## Pb₂SeSn₂Te₃ (C2/m, #12), (010) surface plane, film thickness 8.9 Å
HSE06 hybrid DFT results
CBM depth below vacuum: 3.67 eV

## InLa₂Pd₆ (P3̄m1, #164), (101̄1) surface plane, film thickness 11.6 Å
DFT (PBEsol) results
E_vac − E_F: 2.91 eV

## Cu₅Pd₃Sn₃ (Cm, #8)
DFT (PBEsol) results
volume: 14.8 A^3/atom

## WC-type NbN (P-6m2), Cu substituting for Nb, 1 in 18
DFT (PBEsol) results
N(E) within ~0.4 eV of E_F: 0.200 states/eV per atom

## AlInPSb (P3m1, #156)
PET-OMAD-S (machine-learned potential) results
compression modulus: 56 GPa

## WMoCrC3 (Amm2)
r2SCAN meta-GGA results
volume: 9.7 A^3/atom

## Cu₄Zn₃ (R3̄, #148), Cd_Zn center, 1 of 12 replaced
DFT (PBEsol) results
N(E) within ~0.4 eV of E_F: 0.276 states/eV per atom

## Ti2Pt3 (Cmcm)
DFT (PBEsol) results
N(E) within ~0.2 eV of E_F: 0.653 states/eV per atom

## Si4C3Ge (Pmn21)
MS-PBEl results
N(E) within ~0.4 eV of E_F: 0.113 states/eV per atom

## Cl₄Sr (P1̄, #2), (100) surface plane, film thickness 5.1 Å
TASK results
ionisation energy: 8.05 eV

## HfS₈TaV₂ (P2/m, #10), 2D sheet, 1 layer thick
r²SCAN+D3(BJ) results
E_vac − E_F: 5.88 eV

## Hf₂Mg₂Ti (I4/mmm, #139), neutral V_Hf center, 25-atom host supercell, chemical potentials taken from the elemental phases
r2SCAN meta-GGA results
defect formation enthalpy ΔH_f: 2.19 eV

## BiTe₂ (C2/m, #12)
r²SCAN+D3(BJ) results
calculated maximum bandgap in the neighbourhood of the Fermi energy: 0.548 eV
calculated energy gap between occupied and unoccupied states: 0.548 eV

## FeNi₆ (R3̄, #148), (101̄1) surface plane, film thickness 12.3 Å
HSE06 hybrid DFT results
remark: doubtful
E_vac − E_F: 3.95 eV

## Al₄Cu₇Ga (P1̄, #2), neutral Ga_Al center (next to 4 Al and 8 Cu), 24-atom host supercell, chemical potentials taken from the elemental phases
r²SCAN+D3(BJ)-ATM results
defect formation enthalpy ΔH_f: 0.30 eV

## AuBa₂Ca (P4/mmm, #123), neutral V_Au center, 32 atoms/cell
DFT (PBEsol) results
N(E) within ~0.4 eV of E_F: 1.072 states/eV per atom

## CN₄Nb₃V₂ (P3m1, #156), neutral Nb_V center (next to 3 C and 3 N), 40 atoms/cell
r2SCAN meta-GGA results
mean outward NN displacement Δr around the defect: 0.050 Å
largest host-atom relaxation distance: 0.058 Å

## Al₅Co₄Ni (P4/mmm, #123), (110) surface plane, film thickness 6.0 Å
SG4 results
N(E) within ~0.2 eV of E_F: 0.724 states/eV per atom

## CdMgO₂ (Pmmn, #59), neutral Cd_Mg center, 32-atom host supercell, chemical potentials taken from the elemental phases
HSE06 hybrid DFT results
defect formation enthalpy ΔH_f: 3.63 eV

## GaS (Pnnm), neutral Ga vacancy, 64-atom cell, S-rich
SCAN+rVV10 results
remark: doubtful: it includes the strain energy of another functional's geometry
defect formation enthalpy ΔH_f: 1.89 eV

## Mg₂Pt₃Zr (P4/mmm, #123), neutral V_Pt center (next to 4 Mg, 4 Pt and 4 Zr), 24 atoms/cell
r2SCAN meta-GGA results
mean outward NN displacement Δr around the defect: -0.010 Å
largest host-atom relaxation distance: 0.106 Å

## Ba3CaZn4Sn4 (C2/m)
SevenNet-l3i5 (machine-learned potential) results
remark: doubtful: the cell and its end members may not have kept one structure
energy relative to the composition-weighted average of CaZnSn and BaZnSn in their P63mc forms: 15.58 meV atom⁻¹

## LaAu5Ga2Sn (P4/mmm), neutral Sn vacancy, 36-atom cell, from the pure elements
r²SCAN+SOC results
remark: doubtful: it includes the strain energy of another functional's geometry
defect formation enthalpy ΔH_f: 0.52 eV

## BaHfP2 (R-3m)
DFT (PBEsol) results
volume: 23.7 A^3/atom

## AuPd₂Sn (P4/mmm, #123), neutral V_Pd center, 32 atoms/cell
HSE06 hybrid DFT results
N(E) within ~0.4 eV of E_F: 0.401 states/eV per atom

## HfInPtRh (I4̄m2, #119), (100) surface plane, film thickness 6.3 Å
DFT-LDA results
N(E) within ~0.2 eV of E_F: 0.794 states/eV per atom

## InMg₂NaSe₄ (I4̄2m, #121)
r²SCAN+D3(BJ) results
directionally averaged hole effective mass (harmonic mean): 0.639 mₑ

## LaBrI2 (Cmcm), sheet, 1 layer
rVV10 results
formation energy: -1.98 eV atom⁻¹

## CuInS₄Sn (Imma, #74), Si_In center, 1 of 4 replaced
HSE06 hybrid DFT results
calculated maximum bandgap in the neighbourhood of the Fermi energy: 1.147 eV
calculated energy gap between occupied and unoccupied states: 0.000 eV
experiment: undoped CuInS4Sn (alloy, Fd-3m): band gap = 1.58 eV (80 K, photoluminescence)

## La3Ni2N3P2 (I4/mmm), neutral N interstitial, 50-atom cell, from the pure elements
r2SCAN meta-GGA results
defect formation enthalpy ΔH_f: 0.35 eV

## AlHfIr₂Sr (I4̄m2, #119), neutral V_Hf center, 25-atom host supercell, chemical potentials taken from the elemental phases
DFT-LDA results
remark: doubtful: it includes the strain energy of another functional's geometry
defect formation enthalpy ΔH_f: 3.77 eV

## Al₂Pd (Fm3̄m, #225), Zr_Al center, 1 of 16 replaced
HSE06 hybrid DFT results
remark: doubtful: it includes the strain energy of another functional's geometry
substitution energy: 0.83 eV